V3Zn6Al2Ga (C2/m), at 4 GPa by PBEsol => cell volume per atom 13 Å^3/atom
Ti3TaGa2N2 (P3m1) by r2SCAN => cell volume per atom 13 Å^3/atom
CoNiCu10 (C2/m) by r2SCAN+rVV10 => cell volume per atom 11 Å^3/atom
plattnerite (PbO2), +1.2% biaxial strain in the (100) plane by HSE12s => cell volume per atom 14 Å^3/atom [experiment: unstrained PbO2 (P42/mnm): volume 13.88 Å³/atom (diffraction)]
ordered In0.6Al0.4P (I-4m2), +1% biaxial strain in the (001) plane by rVV10 => cell volume per atom 24 Å^3/atom
Ca2ZrO4 (Pbam) by rigid-ion Morse (force field) => cell volume per atom 14 Å^3/atom
RbScIn2Cl6 (R3) by PBEsol => cell volume per atom 32 Å^3/atom
rock-salt HgS (Fm-3m) by HSE06 => cell volume per atom 21 Å^3/atom [experiment: HgS (F-43m): volume 25.05 Å³/atom (diffraction)]
GdSnN (P4/nmm), at 1 GPa by r2SCAN => cell volume per atom 22 Å^3/atom
In5N4P (R3m) by HSE06 => cell volume per atom 17 Å^3/atom
Ta2VCN2 (Cm) by r2SCAN => cell volume per atom 10 Å^3/atom
MgHf2Ir3 (P4/mmm) by r2SCAN+D3(BJ)-ATM => cell volume per atom 17 Å^3/atom
Be3Zn2SeTe4 (R3m), -2.25% uniaxial strain along [11-20] by r2SCAN => cell volume per atom 24 Å^3/atom
Zr2TaRu6Zn3 (Cmmm) by r2SCAN => cell volume per atom 15 Å^3/atom
SrTiSi2O7 (Cmcm) by SevenNet-l3i5+D3(BJ) (machine-learned potential) => cell volume per atom 13 Å^3/atom
CsK3Au2As2 (Pm) by PBEsol => cell volume per atom 31 Å^3/atom
Na2PtS2 (Immm) by PBEsol => cell volume per atom 20 Å^3/atom
Ag7In (Fm-3m) by revTPSS => cell volume per atom 17 Å^3/atom
Lu4PdPt3P4 (Fmm2) by r2SCAN => cell volume per atom 18 Å^3/atom
ErCu4Zn (F-43m) by PBEsol => cell volume per atom 14 Å^3/atom
VGeO4 (I-4), -3% uniaxial strain along [001] by r2SCAN => cell volume per atom 18 Å^3/atom
MgZr2Rh (P4mm) by MACE-MPA-0 (machine-learned potential) => cell volume per atom 20 Å^3/atom
GaP by MS2 => cell volume per atom 21 Å^3/atom [experiment: volume 20.24 Å³/atom (diffraction)]
BaV2PdO8 (P-3), -1% biaxial strain in the (11-20) plane by vdW-DF2 => cell volume per atom 15 Å^3/atom